compound  space group  functional  mean atomic volume [Å³/atom]  experiment
Li₂Hg₂Al  R3̄m  r²SCAN  18.0  -
CsAsO₂  Pc  r²SCAN  22.9  -
Li₃Au₃GeSb₂  Imm2  r²SCAN  20.1  -
Ta₂SiTe₂  R3m  GGA-PBEsol  21.9  -
Li₆BaPd₂  P6/mmm  r²SCAN  19.8  -
SrSnP  P4/nmm  optB86b-vdW  28.2  -
Hf2Ni3Ge4  Cmce  r²SCAN  14.4  -
ordered Hf₀.₅Zr₀.₅  P6̄m2  r²SCAN  22.9  -
CsYHgTe₃  Cmcm  r2SCAN+rVV10  36.6  -
LiGa₂SbO₆  R3  GGA-PBE  10.5  -
Ca₅(BO₃)₃F  Cm  r²SCAN  12.6  volume 12.59 Å³/atom (diffraction)
Sr(N3)2  R-3m  r²SCAN  16.2  -
BaN₂  Pnma  r2SCAN+D3  18.3  BaN2 (C2/c): volume 18.37 Å³/atom (295 K, diffraction)
RaPdPtO4  Pnma  r²SCAN  16.1  -
RbNaH2  R-3m  r2SCAN+rVV10  19.4  -
Ge₃SeS₂  Pnma  r²SCAN  23.1  -
ordered LiBr₀.₂₅Cl₀.₇₅  Pm3̄m  r²SCAN  17.7  -
Hf₂Ta₅Pd  P4/mmm  GGA-PBE  18.7  -
Nb₂CSb₂  R3̄m  vdW-DF-cx  19.3  -
TaO2  C2221  r2SCAN+rVV10  11.7  TaO2 (I41/a): volume 11.31 Å³/atom (diffraction)
RbIn4  I4/mmm  r2SCAN+rVV10  30.2  -
Hg₂AuSbF₆  R3̄  r2SCAN+rVV10  15.3  -
NdGd(BO₃)₂  P2₁/m  r²SCAN  11.4  -
KMgCl₃  P4/mbm  r²SCAN  24.1  -